Calculated properties

SCAN0 predicts that LiMgSeI in R3m, no. 160 has a computed direct gap Eg,dir of 5.084 eV. DFT-r2SCAN predicts that half-Heusler TaIrGe (+1% equibiaxial strain in (110)) has a computed direct gap Eg,dir of 1.841 eV. GW (G₀W₀@r2SCAN) predicts that Pb₃Ga₂O₆ in I4/mmm, no. 139 has a computed direct gap Eg,dir of 2.227 eV. DFT-HSE06 gives In₃GaAlAs₅ in Cm, no. 8 a computed direct gap Eg,dir of 0.887 eV and a direction-averaged hole mass mh (harmonic mean) of 0.128 m₀. DFT-HSE06 predicts that BeHg3TeS3 in R3m (-2.4% uniaxial strain along [1-100]) has a computed direct gap Eg,dir of 1.224 eV, an elastic strain energy of 2.348 meV/atom and a uniaxial stress (tension positive) of -1.243 GPa. TPSS gives MgZn₄SeTe₄ in Imm2, no. 44 (+2.4% strain along the [001] axis, no transverse cell relaxation) a computed direct gap Eg,dir of 1.357 eV. TASK gives BaClBr in P4/nmm, no. 129 a computed direct gap Eg,dir of 6.940 eV. revPBE0 predicts that Rb₂NaInF₆ in I4/m, no. 87 (remark: doubtful) has a computed direct gap Eg,dir of 8.460 eV. DFT-HSE06 gives MgGaPO in Pca2₁, no. 29 a computed direct gap Eg,dir of 2.680 eV. DD-RSH-CAM predicts that SbF₃ in Ama2, no. 40 (under an applied pressure of 1.5 GPa) has a computed direct gap Eg,dir of 7.920 eV. DFT-HSE06 predicts that Ge₅S₂Se₂Te in R3m, no. 160 has a computed direct gap Eg,dir of 0.877 eV and a direction-averaged hole mass mh (harmonic mean) of 0.469 m₀. r2SCAN+D3(BJ) gives LaNbO₄ in I4₁/amd, no. 141 a computed direct gap Eg,dir of 4.808 eV. In experiments on LaNbO4 (monoclinic fergusonite, C2/c), the band gap is 4.35 eV (powder, UV-vis diffuse reflectance). DFT (LDA) gives Na₂SrAsF in P4/mmm, no. 123 a computed direct gap Eg,dir of 0.566 eV. DFT-PBEsol predicts that GaB₂P₃ in Imm2, no. 44 has a computed direct gap Eg,dir of 0.633 eV. DFT-HSE06 predicts that RbKCu2Se2 in P-3m1 has a computed direct gap Eg,dir of 1.331 eV. GW (G₀W₀@HSE06) predicts that NaGaGeO₄ in I4̄, no. 82 has a computed direct gap Eg,dir of 6.793 eV.